DFT results

Task: estimate the GW (G0W0 from r²SCAN) result for OsTlCl6 [R-3m, #166].
Answer: calculated bandgap 2.16 eV

Task: estimate the HSE12s+SOC result for IrCuAl2 [Cmme] (at 6 GPa).
Answer: density of states N(E) averaged over approximately EF ± 0.2 eV 0.050 states/eV per atom

Q: What does DFT (r2SCAN) give for ScNi7O12 [Im-3, #204]?
A: The magnetic moment is 0.32 μ_B/atom.

Task: estimate the hybrid DFT (HSE06) result for NaAlS2 [R3m, #160].
Answer: volume 19.5 Å3/atom

Q: What does WC give for CoPtPd2 [Pmmm, #47]?
A: The density of states N(E) averaged over approximately EF ± 0.2 eV is 1.147 states/eV per atom, the average Fermi velocity is 3.053 10⁵ m/s, the DOS spin polarization near EF is -51.46 % and the maximum local spin moment is 2.054 μB.

Task: estimate the MACE-MPA-0 (machine-learned potential) result for Mn2CrB6 [P6/mmm, #191].
Answer: lowest zone-centre optic mode frequency (negative when imaginary) 133.6 cm⁻¹

Q: What does DFT-PBEsol give for ordered Si0.5Ge0.5C [P3m1, #156]?
A: The hole effective mass mh* harmonically averaged over directions is 0.571 mₑ.

Task: estimate the DFT (r2SCAN) result for MgAt2 [I-42d, #122].
Answer: C13 7.47 GPa, C33 12.77 GPa, C44 7.76 GPa, Poisson's ratio (Hill) 0.259, aggregate compressional wave velocity VP 1.571 km/s and transverse acoustic velocity vT in polycrystalline form 0.896 km/s

Q: What does r²SCAN+rVV10 give for AgScS2 [P3m1, #156]?
A: The calculated smallest direct gap is 2.250 eV.

Task: estimate the r²SCAN+D3(BJ) result for Ca5BiPO2 [Cm, #8].
Answer: calculated smallest direct gap 1.895 eV

Q: What does r²SCAN+rVV10 give for C3H12AlN [R3m]?
A: The calculated bandgap is 5.84 eV.

Q: What does PET-OMat-S (machine-learned potential) give for NpCu4Al8 [I4/mmm, #139] (+1.5% isotropic strain within the (001) plane)?
A: The total energy per atom referenced to zero strain is 4.286 meV atom⁻¹ and the mean in-plane normal stress in the tension-positive convention is 2.923 GPa.

Task: estimate the DFT-PBEsol result for CdTeO4 [Pmn21] (remark: doubtful).
Answer: hole effective mass mh* harmonically averaged over directions 2.119 mₑ

Q: What does rVV10 give for C6F8O4 [P-1, #2] (under uniaxial strain of -3% in the [100] direction)?
A: The volume is 11.7 Å3/atom.

Q: What does MACE-MPA-0 (machine-learned potential) give for Pb2CdBr6 [P-31m, #162] (remark: doubtful: it includes the strain energy of another functional's geometry)?
A: The formation energy is -1.06 eV atom⁻¹.

Task: estimate the DFT-PBEsol result for CuAgSb2Se4 [Pmn21].
Answer: formation energy -0.17 eV atom⁻¹

Task: estimate the r²SCAN+rVV10 result for Pt2NiIrAl6 [P3m1].
Answer: formation energy -0.89 eV atom⁻¹

Q: What does DFT (LDA) give for Y2O [P-3m1, #164]?
A: The density of states N(E) averaged over approximately EF ± 0.2 eV is 1.089 states/eV per atom and the average Fermi velocity is 2.726 10⁵ m/s.

Task: estimate the HSE06+D3(BJ) result for Zr2S3Se [Pm].
Answer: calculated smallest direct gap 1.688 eV

Q: What does r²SCAN+rVV10 give for Au4BSi [C2/m] (on the lattice of Pt4BSi)?
A: The density of states N(E) averaged over approximately EF ± 0.2 eV is 0.327 states/eV per atom.

Q: What does DFT (r2SCAN) give for TaCoGe [P-43m, #215]?
A: The ρ is 10.81 g cm⁻³, the average nearest-neighbor distance is 2.472 Å and the lattice parameter along the a axis is 5.770 Å.

Task: estimate the LDA+U result for CrAsSe [Pca21, #29] (FM configuration).
Answer: magnetic moment 1.00 μ_B/atom

Task: estimate the SevenNet-0 (machine-learned potential) result for ordered LaTiHf0.5Zr0.5Pt2 [C222, #21] (remark: doubtful: it relaxed to a cell whose proportions differ from the given one's by over 8%).
Answer: volume 22.6 Å3/atom

Q: What does DFT-PBEsol give for GaAl6NSb6 [Cm, #8]?
A: The formation energy is -0.13 eV atom⁻¹.

Task: estimate the DFT (r2SCAN) result for coesite (SiO2).
Answer: volume 11.5 Å3/atom
Measurements on it find a volume of 11.45 Å³/atom (diffraction).

Task: estimate the MACE-MPA-0+D3(BJ) (machine-learned potential) result for SnSi3O8 [C2] (+3% biaxial strain in the (001) plane) (remark: doubtful: the cell's symmetry or starting geometry may have kept it from a lower structure).
Answer: total energy per atom referenced to zero strain 2.838 meV atom⁻¹

Q: What does DFT (r2SCAN) give for Ba2Mo2NO5 [P4/mmm, #123]?
A: The volume is 13.2 Å3/atom.

Task: estimate the DFT (r2SCAN) result for Sb4MnSe8 [R-3m].
Answer: volume 26.3 Å3/atom

Q: What does DFT-PBEsol give for half-Heusler HfPtPb?
A: The hole effective mass mh* harmonically averaged over directions is 0.260 mₑ, the G_VRH is 58.53 GPa, the Hill-averaged Young's modulus is 154.3 GPa, the C11 is 208.3 GPa, the C12 is 107.8 GPa and the C44 is 64.82 GPa.

Task: estimate the HSE03 result for Au2CuAlTe4 [Aem2, #39].
Answer: density of states N(E) averaged over approximately EF ± 0.4 eV 0.482 states/eV per atom

Q: What does DFT (r2SCAN) give for Au3SO4F [P-43m, #215]?
A: The calculated bandgap is 0.00 eV.

Q: What does DFT (r2SCAN) give for Ba2SH2 [I4/mmm]?
A: The E_onset (α = 10 μm⁻¹) is 3.588 eV, the reflectance at 589 nm is 15.16 %, the index of refraction at 589 nm is 2.275, the imaginary refractive index (589 nm) is 0.000, the index of refraction at 193 nm is 1.855 and the imaginary refractive index (193 nm) is 1.677.